Computed values

bismuth monotelluride (Fm-3m), +0.75% (001) biaxial strain by WC -> density of states within about 0.2 eV of the Fermi level 0.773 states/eV per atom, mean Fermi velocity 11.99 10⁵ m/s, energy relative to the unstrained cell 1.479 meV/atom, mean in-plane stress, positive in tension 1.031 GPa
87R-SiC (R3m), +2.4% biaxial strain in the (11-20) plane by GGA-PBEsol -> theoretical smallest direct gap 2.843 eV; vs expt.: unstrained SiC (3C, F-43m): smallest direct gap = 6.0 eV (298 K)
Fe3NiSi4 (R3) by GGA-PBEsol -> formation energy -0.64 eV per atom
Ge1 V3 (Pm-3n), keeping the V3Sn lattice by GGA-PBEsol -> theoretical band gap 0.00 eV; vs expt.: unstrained Ge1 V3 (A15, Pm-3n): band gap = 0 eV (a metal, no gap)
Cu4 Pd1 Sr1 (P-6m2), -1.5% (0001) biaxial strain by GGA-PBEsol (remark: doubtful: the k-mesh, or the interpolation on it, may be too coarse) -> density of states within about 0.2 eV of the Fermi level 0.276 states/eV per atom
Ag5 Ga4 (I4/mmm) by r²SCAN (remark: doubtful: it includes the strain energy of another functional's geometry) -> formation energy 0.06 eV per atom
BaAl2O4 (P6322), -2.4% biaxial strain in the (0001) plane by mBJ (remark: doubtful) -> hole mass (harmonic mean over directions) 2.411 m_e
Al6 Cu1 Mo2 Ni1 (Amm2) by LDA -> density of states within about 0.2 eV of the Fermi level 0.449 states/eV per atom
Al1 Cs1 F6 Hg1 (P312) by HSE06 -> density 4.508 g/cm³, mean distance to the nearest neighbour 2.010 Å, lattice constant a 5.688 Å, lattice constant c 6.238 Å, mean distance from the Al site to its 6 nearest neighbours 1.822 Å
SrSnTeO6 (P312) by GGA-PBEsol -> hole mass (harmonic mean over directions) 4.057 m_e, shear modulus (Hill average) 45.52 GPa, Young's modulus (Hill average) 117.7 GPa, elastic constant C11 214.9 GPa, elastic constant C12 104.0 GPa
D1a MoNi4, +1% (110) biaxial strain by GGA-PBEsol -> volume 11.3 Å³ per atom; vs expt.: unstrained MoNi4 (I4/m): volume = 11.66 Å³/atom (diffraction)
FePd2PtNi4 (Pmmm) by GGA-PBEsol (remark: doubtful: it relaxed to a cell whose proportions differ from the given one's by over 8%) -> magnetic moment 0.80 μB per atom
La2Lu2SiGeO (I4mm) by HSE06 -> theoretical band gap 0.00 eV
Cr1 Hf2 N4 Ti1 (Cmmm) by GGA-PBEsol -> magnetic moment 0.18 μB per atom
Al2 Bi2 Ca1 (P63/mmc) by r²SCAN -> elastic constant C44 25.86 GPa, Poisson's ratio (Hill average) 0.241, longitudinal speed of sound in a polycrystal 3.748 km/s, transverse speed of sound in a polycrystal 2.189 km/s, elastic Debye temperature 231.5 K
bismuth bromide (R-3) by HSE12 -> electron effective mass 0.71 electron masses
Ag1 Cu2 F8 Sc1 (I-4), +2.4% (001) biaxial strain by PBE0 -> magnetic moment 0.17 μB per atom
bcc niobium, +1.8% [110]/[001] shear strain by SCAN -> density of states within about 0.2 eV of the Fermi level 1.489 states/eV per atom, mean Fermi velocity 5.742 10⁵ m/s
O6 Sr2 Ti1 W1 (C2/m), -2.4% uniaxial deformation along [100], cell otherwise fixed by GGA-PBEsol (remark: doubtful) -> energy relative to the unstrained cell 7.063 meV/atom
Ag1 Au1 In4 (Ama2) by HSE06 -> theoretical band gap 0.00 eV
Fe6InSb (P4/mmm), +3.6% biaxial strain in the (001) plane by GGA-PBEsol -> magnetic moment 1.69 μB per atom
Ni2 O6 Ta1 V1 (R3) by r²SCAN+rVV10 -> hole mass (harmonic mean over directions) 2.890 m_e, largest spin moment on one atom 1.636 μB
tetragonal TiRh by r²SCAN -> volume 14.8 Å³ per atom; vs expt.: volume = 14.95 Å³/atom (diffraction)
F6 Ti1 Y1 (Fm-3m), -0.5% (110) biaxial strain by WC -> magnetic moment 0.12 μB per atom